Simulation summary

1. B4ScTi [P6/mmm, hexagonal]: r²SCAN shear modulus μ 240 GPa, Young's modulus of elasticity 530 GPa
2. Mo3W [Fm-3m, cubic], (211) face: r²SCAN specific surface energy 3.27 J/m2
3. stannite CuGaSe4Zn2: r²SCAN calculated E_g 1.04 eV
4. O5V2 [C2/m, monoclinic]: r²SCAN+D4 shear modulus μ 38 GPa, Young's modulus of elasticity 97 GPa
5. Al10O19Si2 [Pm, monoclinic]: HSE calculated E_g 5.80 eV
6. B6Ca6MnO18Y [P-1, triclinic]: r²SCAN+U (remark: the magnetic order is undecided) largest local moment 3.35 μB, spontaneous magnetization 0.13 T, energy change from FM to the most stable non-FM ordering -1 meV per magnetic atom
7. HfNSc [P3m1, trigonal], (0001) face: GGA-PBEsol specific surface energy 1.69 J/m2
8. Zr3RuO [Pnma], no spin: r²SCAN ρ 7.73 g/cm³, E_coh 6.67 eV per atom, density of states at the Fermi energy 0.51 per eV per atom
9. Cu2GaBS4 [I-4]: HSE calculated min. direct gap 3.05 eV
10. As4Ga2GeHg [I-42m, tetragonal]: r²SCAN+rVV10 ρ 6.24 g/cm³, E_hull (compound itself excluded from the hull) 38 meV atom⁻¹, E_coh 3.09 eV per atom
11. Sb3AsTe3 [R-3m], (0001) surface: r²SCAN+rVV10 work function φ 4.31 eV
12. In2Ga4O9 [C2/m]: r²SCAN atomic volume 11.7 Å^3/atom
13. NiO4W [P2/c, monoclinic]: HSE calculated E_g 3.95 eV; vs expt.: band gap 3.0 eV (monoclinic wolframite, powder, 300 K, optical absorption)
14. Sr2Pb2CuFeO6 [Pnc2]: r²SCAN+U bulk modulus K 84 GPa
15. AlInSc2 [Fm-3m, cubic], (310) face: r²SCAN specific surface energy 1.30 J/m2
16. B4Co4ThY [P4/mmm, tetragonal]: r²SCAN formation enthalpy -0.50 eV per atom
17. Li2Rb3Sn9 [Immm, orthorhombic]: derived from Eliashberg theory (on r²SCAN's linear response, with PBEsol's spin-orbit correction) thermodynamic critical magnetic field at 0 K 11 mT
18. KNd3Te4 [P6_3/mmc, hexagonal]: r²SCAN+rVV10 atomic volume 34.2 Å^3/atom
19. V3Zn [Pm-3n]: r²SCAN spin polarization of the current (negative for minority spin) 0.00 %, smallest principal value of the plasma frequency tensor 2.53 eV, largest principal value of the plasma frequency tensor 2.53 eV, ρλ product 14.2 10⁻¹⁶ Ω m², ρ_0λ along the optimal transport axis 14.2 10⁻¹⁶ Ω m², resistivity times electron mean free path along the axis where the product is largest 14.2 10⁻¹⁶ Ω m²
20. Ag2BeSiTe4 [I-4, tetragonal], temperature: 600, bands: hse06, doping: 19: Boltzmann transport at a constant relaxation time (r²SCAN's bands fitted to HSE06's, with spin-orbit coupling) S (n_e = 10¹⁹ cm⁻³, T = 600 K, constant τ) -331 uV/K, m*_cond (10¹⁹ electrons/cm³, 600 K) 0.42 m_0, Fermi surface complexity factor at an electron concentration of 10¹⁹ cm⁻³ and 600 K 1.9, maximum n-type power factor at 600 K (τ = 10 fs) 16.1 μW/(cm K²), (S²σ)_max for electron doping along the highest-PF axis (CRTA, τ = 10 fs, T = 600 K) 19.7 μW/(cm K²), n-type PF_best/PF_worst at 600 K and the optimal doping for the best axis 2.2
21. CTaV2 [Cmcm, orthorhombic]: r²SCAN formation enthalpy -0.40 eV per atom
22. Tb2Al [Pnma], (201) surface: r²SCAN specific surface energy 1.23 J/m2
23. In2SeSn [I-42d, tetragonal]: HSE calculated min. direct gap 0.13 eV, calculated E_gap with SO coupling 0.00 eV
24. Ga9Rh2Sc3 [Immm, orthorhombic]: r²SCAN ρ(300 K) 42.8 μΩ cm